Calculated properties

* rock salt NaI: DFT-LDA Poisson's ratio (Hill average) 0.259, longitudinal speed of sound in a polycrystal 3.039 km/s, transverse speed of sound in a polycrystal 1.733 km/s, elastic Debye temperature 182.3 K [measured: Poisson's ratio = 0.28 (single crystal, 300 K, isotropic average of handbook single-crystal elastic constants), longitudinal speed of sound = 2.72 km/s (298 K), transverse speed of sound = 1.518 km/s (NaCl structure, polycrystal, derived from elastic constants and density, VRH average), Debye temperature = 164 K (cubic, single crystal)]
* Ca<sub>2</sub>FeH<sub>6</sub> (#225), in the unit cell of Ca<sub>2</sub>OsH<sub>6</sub>: DFT (PBEsol) Poisson's ratio (Hill average) 0.162, longitudinal speed of sound in a polycrystal 6.014 km/s, transverse speed of sound in a polycrystal 3.820 km/s, elastic Debye temperature 577.7 K
* Li<sub>2</sub>InPb (#225): DFT (PBEsol) Poisson's ratio (Hill average) 0.299, longitudinal speed of sound in a polycrystal 2.927 km/s, transverse speed of sound in a polycrystal 1.569 km/s, elastic Debye temperature 191.8 K
* Ag3Zn (Pm-3m): WC Poisson's ratio (Hill average) 0.364, longitudinal speed of sound in a polycrystal 4.067 km/s, transverse speed of sound in a polycrystal 1.881 km/s, elastic Debye temperature 249.9 K